crystal; symmetry; case; method; remark; result; expt.
(210) cubic lithium magnesium iodide Li₆MgI₈ surface; #225; -; r²SCAN; -; specific surface energy 0.2 J m⁻²; -
monoclinic silver phosphide AgP₂; #14; -; HSE06; -; theoretical energy gap 1.2 eV; -
hexagonal MgNi₃Ga₂ intermetallic; #194; -; r²SCAN; -; "ρ_calc 7.29 g cm⁻³; decomposition energy (negative if stable) 6 meV/atom; cohesive energy 3.92 eV per atom; DOS at the Fermi level 0.34 per eV per atom"; -
orthorhombic Sr₄Zn intermetallic; #63; -; r²SCAN; -; volume per atom 47 Å³/atom; -
Zr5Rh; Cmcm; (111) surface; r²SCAN; -; specific surface energy 1.8 J m⁻²; -
tetragonal sodium beryllium hydride Na₃BeH₅; #140; -; r²SCAN; -; volume per atom 11 Å³/atom; -
orthorhombic H₂S₃; #43; -; r2SCAN+D4; -; magnetic moment per atom 0.0 μB per atom; -
inverse Heusler Mn2RuSi; F-43m; -; r²SCAN; -; "largest site-resolved magnetic moment 3.28 μB; net magnetization 0.48 T; magnitude of the spin polarization at the Fermi level 100 %"; -
rhombohedral magnesium tantalum nitride Mg₅Ta₃N₈; #166; -; r²SCAN; -; theoretical energy gap 0.0 eV; -
tetragonal Sc₂Ru intermetallic; #140; -; r²SCAN; -; E_form -0.4 eV per atom; -
RbCuMnSe2; I-4m2; -; r²SCAN; -; bulk modulus B_0 33 GPa; -
ZnAl₂O₄ spinel; -; -; a learned potential, at 300 K with vibrations, on a structure that the potential relaxed and DFT didn't; -; finite-temperature volume V at 300 K (MLIP, vibrations included) 9.44 Å³/atom; volume 9.44 Å³/atom (diffraction)
defect chalcopyrite CdGa₂Se₄; -; -; HSE06; -; theoretical minimum direct band gap 2.44 eV; smallest direct gap 2.43 eV (direct, optical absorption)
rhombohedral Li₃Mg₅PbBi₃ intermetallic; #160; -; r²SCAN; -; "ρ_calc 5.18 g cm⁻³; decomposition energy (negative if stable) 6 meV/atom; cohesive energy 2.36 eV per atom"; -
orthorhombic zinc tin oxide ZnSn₂O₅; #63; -; r²SCAN; -; bulk modulus B_0 160 GPa; -
tetragonal Fe₁₃Rh₃ intermetallic; #123; -; r²SCAN; -; bulk modulus B_0 197 GPa; -
CoTi2O5; Cmcm; -; r2SCAN+U; -; "largest site-resolved magnetic moment 2.54 μB; net magnetization 0.00 T; energy of the lowest non-ferromagnetic order relative to the ferromagnetic state -12.1 meV per magnetic atom"; -
rhombohedral ZrNb₇ intermetallic; #166; (123̄2) slab; r²SCAN; -; E_vac − E_F 3.7 eV; -
AlTi4N3; P63/mmc; -; r2SCAN+DMFT at 600 K, paramagnetic; -; "mass enhancement m*/m from DFT+DMFT 1.17; theoretical paramagnetic-phase band gap from dynamical mean-field theory 0.0 eV"; band gap 0 eV (a metal, no gap)
hexagonal hafnium zinc antimonide Hf₅ZnSb₃; #193; -; r²SCAN; -; E_form -0.6 eV per atom; -
TiV3O9; C2/m; -; r2SCAN+U; the magnetic order is undecided; "largest site-resolved magnetic moment 0.66 μB; net magnetization 0.08 T; energy of the lowest non-ferromagnetic order relative to the ferromagnetic state 0.0 meV per magnetic atom"; -
L12 Ni₃Al; -; -; r²SCAN; -; "G 102 GPa; modulus of elasticity in tension 261 GPa"; shear modulus 77.3 GPa (L1_2), Young's modulus 201 GPa (γ', polycrystalline average)
monoclinic copper cadmium gallium sulfide CuCdGaS₃; #8; -; r2SCAN+rVV10; -; E_form -0.7 eV per atom; -
Er2Fe2Ge2C; C2/m; -; r²SCAN; 4f moments left out; "largest site-resolved magnetic moment 2.04 μB; net magnetization 0.00 T; magnitude of the spin polarization at the Fermi level 0.00 %; energy of the lowest non-ferromagnetic order relative to the ferromagnetic state -157 meV per magnetic atom"; -
rhombohedral HfTi₂MnCo₈ intermetallic; #160; (112̄0) slab; r²SCAN; -; specific surface energy 2.6 J m⁻²; -
Ba(C6H4O2N)(NO3); P-1; -; r2SCAN+rVV10; -; "G 10 GPa; modulus of elasticity in tension 26 GPa"; -
tetragonal Al₂CS; #122; compare: mixture; LDA against the same mixture relaxed again; -; LDA decomposition energy (compound minus competing-phase mixture) -25 meV/atom; -
FeNiPt2; P4/mmm; -; r²SCAN; -; "ρ_calc 15.50 g cm⁻³; decomposition energy (negative if stable) -25 meV/atom; cohesive energy 5.46 eV per atom; DOS at the Fermi level 0.54 per eV per atom"; density 15.39 g/cm³ (ferronickelplatinum, calculated from X-ray cell)
orthorhombic magnesium tin oxide MgSn₂O₅; #63; -; G0W0 with the Bethe-Salpeter equation (from r2SCAN); -; "lowest zero-momentum exciton energy E_X (G0W0/BSE) 4.22 eV; theoretical E_b of the optical-gap exciton 0.33 eV"; -
(512̄) monoclinic AgIn₂AsSe₂ surface; #8; -; r2SCAN+rVV10; -; specific surface energy 0.6 J m⁻²; -
hexagonal CaPt₆Ga₄ intermetallic; #187; -; r²SCAN; -; bulk modulus B_0 171 GPa; -
BaCoSiO4; P63; -; derived from the RPA on the spins' coupling (on r2SCAN+U's orbitals); too small to rank the orders; RPA stabilisation of the most favourable antiparallel state with respect to the ferromagnet 1.5 meV per magnetic atom; -